compound, space group, method, result, observed
Mn3Cr(PO4)4, Pm, HSE06, high-frequency relative permittivity 3.54; real part of the refractive index 1.88; n_max − n_min 0.130; reflectance in the transparent region below the gap 0.094; electronic polarizability volume 29.5 Å³ per formula unit, -
BaLaF5, P4/mmm, HSE06, high-frequency relative permittivity 2.49; real part of the refractive index 1.58; n_max − n_min 0.019; reflectance in the transparent region below the gap 0.050; electronic polarizability volume 8.63 Å³ per formula unit, -
Ca6MoO8, I4/mmm, HSE06, high-frequency relative permittivity 3.42; real part of the refractive index 1.85; n_max − n_min 0.016; reflectance in the transparent region below the gap 0.089; electronic polarizability volume 22.7 Å³ per formula unit, -
C14H14CoN8O2, P21/c, r2SCAN+rVV10 and HSE06, high-frequency relative permittivity 2.97; ionic permittivity 1.09; real part of the refractive index 1.72; n_max − n_min 0.327; reflectance in the transparent region below the gap 0.071; electronic polarizability volume 35.2 Å³ per formula unit, -
Na2NiO2, Cmc21, r2SCAN+U, high-frequency relative permittivity 3.70; ionic permittivity 3.62; real part of the refractive index 1.92; n_max − n_min 0.323; reflectance in the transparent region below the gap 0.100; electronic polarizability volume 6.57 Å³ per formula unit, -
Tl2ZrS3, P21/m, HSE06, high-frequency relative permittivity 8.05; real part of the refractive index 2.84; n_max − n_min 0.065; reflectance in the transparent region below the gap 0.229; electronic polarizability volume 25.4 Å³ per formula unit, -
UH4C8O6, P-1, r2SCAN and r2SCAN+rVV10, high-frequency relative permittivity 3.37; ionic permittivity 1.71; real part of the refractive index 1.84; n_max − n_min 0.468; reflectance in the transparent region below the gap 0.087; electronic polarizability volume 22.9 Å³ per formula unit, -
BiCd4O(BO3)3, Cm, HSE06, high-frequency relative permittivity 3.78; real part of the refractive index 1.94; n_max − n_min 0.037; reflectance in the transparent region below the gap 0.103; electronic polarizability volume 25.2 Å³ per formula unit, -
CuIn5S8, F-43m, HSE06, high-frequency relative permittivity 6.74; real part of the refractive index 2.60; n_max − n_min 0.000; reflectance in the transparent region below the gap 0.197; electronic polarizability volume 48.4 Å³ per formula unit, -
Ba3SrTe4, Cmmm, r2SCAN and r2SCAN+rVV10, high-frequency relative permittivity 5.39; ionic permittivity 5.66; real part of the refractive index 2.32; n_max − n_min 0.002; reflectance in the transparent region below the gap 0.158; electronic polarizability volume 47.2 Å³ per formula unit, -
BaCa(CO3)2, P21/m, HSE06, high-frequency relative permittivity 2.65; real part of the refractive index 1.63; n_max − n_min 0.154; reflectance in the transparent region below the gap 0.057; electronic polarizability volume 11.3 Å³ per formula unit, "refractive index = 1.684 (at 589 nm, middle principal value, mineralogical optical data)"
Ga2V4O9, C2/c, r2SCAN+U and HSE06, high-frequency relative permittivity 4.95; ionic permittivity 11.4; real part of the refractive index 2.23; n_max − n_min 0.097; reflectance in the transparent region below the gap 0.144; electronic polarizability volume 20.4 Å³ per formula unit, -